Compound; Symmetry; System; Method; Remark; Result; observed
NbO10Ta2V; Amm2, No. 38; neutral Nb_{Ta} (site 1 of 2), 28-atom supercell, elemental reference states; DFT (r2SCAN); -; E_form 0.61 eV; -
HRbS(11-20); R3m, No. 160; 12.9 Å slab; hybrid DFT (HSE06); -; computed minimum direct band gap 3.898 eV; -
FeLa(11-20); R-3m, No. 166; 7.9 Å slab; HSEsol; doubtful; vacuum work function 2.93 eV; -
AgFe11Ge4; P-43m, No. 215; -; MGGAC; -; "density of states within about 0.4 eV of the Fermi energy 0.627 states/eV per atom; spin polarisation near the Fermi level -47.49 %; largest single-site spin moment (m_max) 2.818 μ_B"; -
orthorhombic GeSe; -; Si_{Ge}, 1-in-16 replacement; SCAN+rVV10; -; "computed width of the largest electronic gap close to EF 0.924 eV; computed gap between the highest occupied and lowest unoccupied levels 0.924 eV"; undoped GeSe (Pnma): band gap 1.0 eV (single crystal, optical absorption)
Hf3S10TaV; P3m1, No. 156; neutral Hf_{i}, 45-atom supercell, elemental reference states; MACE-MPA-0 (machine-learned potential); doubtful: it includes the strain energy of another functional's geometry; E_form -1.59 eV; -
GeS2; Fdd2, No. 43; Ir_{Ge} (site 1 of 2), 8.33% Ir substitution; DFT (PBEsol); -; "total spin moment per cell 1 μ_B; largest single-site spin moment (m_max) 0.351 μ_B"; -
F3GeK(010); P2_1/m, No. 11; 11.2 Å slab; DFT (LDA); doubtful: it includes the strain energy of another functional's geometry; specific surface energy 0.31 J/m^2; -
Au2InPd; I-4m2, No. 119; Mg_{In}, 1-in-8 replacement; hybrid DFT (HSE06); -; density of states within about 0.4 eV of the Fermi energy 0.268 states/eV per atom; -
Cs2O13V5; I4mm, No. 107; neutral Vac_{O} (site 3 of 4), calculated in a cell of 40 atoms; HSE12s; -; "computed gap between the highest occupied and lowest unoccupied levels 2.722 eV; total spin moment per cell 4 μ_B; largest single-site spin moment (m_max) 1.376 μ_B"; -
Ti2CrCN2; I4mm; neutral N vacancy (next to 1 Cr and 5 Ti), 30-atom cell, from the pure elements; MACE-MPA-0 (machine-learned potential); not the ground state; E_form 2.38 eV; -
AlCCo2Y; Cmcm, No. 63; Hf_{Y}, 1-in-6 replacement; hybrid DFT (HSE06); -; density of states within about 0.4 eV of the Fermi energy 0.351 states/eV per atom; -
TiTaFeCo; F-43m; (110) surface, 4.2 Å film; DFT (PBEsol); -; computed bandgap energy 0.00 eV; -
NiPt4; I4/m, No. 87; neutral O_{i}, 30-atom supercell, Pt-rich conditions; DFT (r2SCAN); doubtful; E_form 2.01 eV; -
PuRh2; Fd-3m, No. 227; Pd_{Rh}, 1-in-16 replacement; DFT (PBEsol); -; "cell parameter a 7.420 Å; average nearest-neighbor distance at the 6-coordinate dopant site 2.636 Å; volumetric strain based on volume per atom 0.381 %"; -
Cu2Se2SnTe2Zn; Fmm2, No. 42; -; DFT (r2SCAN); -; "cell parameter a 8.314 Å; cell length b 8.422 Å; c lattice constant 11.81 Å; D_calc 5.817 g/cm3; mean NN distance 2.498 Å; average bond length from Zn to its 4 closest atoms 2.571 Å"; -